| Compound | Symmetry | Case | Method | Remark | Result | observed |
|---|---|---|---|---|---|---|
| Ba4PbZr5O15 | P4/mmm, no. 123 | - | MACE-MPA-0 (machine-learned potential) | - | shear modulus (Hill average) 81.75 GPa; Young's modulus (Hill average) 208.0 GPa; elastic constant C11 286.5 GPa; elastic constant C12 86.90 GPa; elastic constant C13 84.62 GPa; elastic constant C33 286.0 GPa | - |
| ordered Sn0.5Ge0.5C | Cm, no. 8 | (001) in-plane biaxial strain of +1% | PBEsol | - | hole mass (harmonic mean over directions) 0.375 m_e; energy relative to the unstrained cell 3.176 meV/atom; mean in-plane stress, positive in tension 3.887 GPa | - |
| LiNbO3-type magnesium metastannate | - | at a pressure of 5 GPa | PET-OMat-S (machine-learned potential) | - | enthalpy relative to the R32 structure -13.76 meV/atom | - |
| Ni2MnIn | Fm-3m, no. 225 | - | WC | - | formation energy -0.06 eV/atom | formation enthalpy = -98 kJ/mol (give or take 0.021, by direct reaction calorimetry) |
| RbSn2AsBr2 | P-6m2, no. 187 | - | PBEsol | - | calculated band gap 0.00 eV | - |
| ordered MoS1.5Se0.5 | P2_1/m, no. 11 | (001) in-plane biaxial strain of -2.4% | LDA | - | volume 17.0 Å³/atom | - |
| TiCr2Ge6 | C222, no. 21 | (001) in-plane biaxial strain of -1.5% | PBEsol | doubtful | density of states within about 0.2 eV of the Fermi level 0.345 states/eV per atom; spin polarisation near the Fermi level -19.56 % | - |
| Zn2InAlO5 | P63/mmc | - | PBEsol | without LO-TO splitting | highest zone-center phonon 717 cm-1 | - |
| AgInCl4 | C2/m, no. 12 | - | HSE06 | - | calculated smallest direct gap 3.332 eV | - |
| Zr2CN | C2/m, no. 12 | - | PBE | - | volume 12.6 Å³/atom | - |
| Ba3ZrTi2O9 | Pmm2 | -1.6% uniaxial strain along [010] | rigid-ion Morse (force field) | doubtful | energy relative to the unstrained cell 2.459 meV/atom; uniaxial stress, positive in tension -3.719 GPa | - |
| NaLiNb2O6 | R3, no. 146 | - | HSE06@PBE | - | calculated smallest direct gap 5.095 eV | - |
| Cr2ZrTiN4 | Pmm2, no. 25 | - | PBE | - | density of states within about 0.2 eV of the Fermi level 0.261 states/eV per atom; spin polarisation near the Fermi level -49.86 %; largest spin moment on one atom 2.357 μB | - |
| ZnFeNiO4 | Imma, no. 74 | (100) in-plane biaxial strain of +0.5% | CHGNet 0.3.0 (machine-learned potential) | - | energy relative to the unstrained cell 0.241 meV/atom; mean in-plane stress, positive in tension 0.756 GPa | - |
| CoGa3 | P4_2/mnm, no. 136 | uniaxial [001] strain of -1.5%, laterally clamped | PBE | - | energy relative to the unstrained cell 1.480 meV/atom; uniaxial stress, positive in tension -2.176 GPa | - |
| cadmium iodide | - | atomically thin sheet | PBEsol | - | electron effective mass 0.45 m_e | - |